Compound; Symmetry; System; Theory; Calculated bandgap energy [eV]; experimental value
MgSc3Ni2; P4/mmm; (110) surface, 6.7 Å film; DFT (PBEsol); 0.00; -
(1 0 0) tetragonal In₂AgPSe₂ surface; No. 119; 4.2 Å film; DFT (PBEsol); 0.34; -
tetragonal Ga₄Ir₅Nb; No. 123; -; DFT (PBEsol); 0.00; -
Cs2CaCl2I2; I4/mmm; (100) surface, 13.5 Å film; HSE03; 4.44; -
orthorhombic Li₃NaK₈P₄; No. 44; -; DFT-LDA; 0.59; -
orthorhombic Al₂CuRh; No. 67; -; HSE06 hybrid DFT; 0.00; -
(0 0 1) monoclinic IrYO₄ surface; No. 14; 3.6 Å film; DFT (PBEsol); 0.44; -
(1 0 0) tetragonal Sc₂MgGe₂ surface; No. 127; 13.9 Å film; DFT (PBEsol); 0.00; -
monoclinic lithium monophosphide (LiP); No. 14; (0 1 0) facet, 9.8 Å film; DFT (PBEsol); 0.00; -
(1 0 0) tetragonal Sn₂Nb₂ZrHf surface; No. 107; 4.0 Å film; DFT (PBEsol); 0.00; -
(112̄0) rhombohedral Al₃Cu₃Ag surface; No. 160; 6.9 Å film; DFT-LDA; 0.00; -
Fe3Ir8; C2/m; (100) surface, 12.2 Å film; HSE06 hybrid DFT; 0.00; -
(0 0 1) cubic NiSbTe surface; No. 198; 9.4 Å film; r²SCAN+rVV10; 0.00; -
(112̄0) hexagonal niobium disilicide surface; -; 8.7 Å film; r2SCAN meta-GGA; 0.00; bulk NbSi2 (P6222): band gap = 0 eV (a metal, no gap)
HgZnO2; R-3m; (10-10) surface, 5.5 Å film; HSE06 hybrid DFT; 1.13; -
orthorhombic gallium arsenate (GaAsO₄); No. 20; (1 1 0) facet, 15.0 Å film; LAK; 4.09; -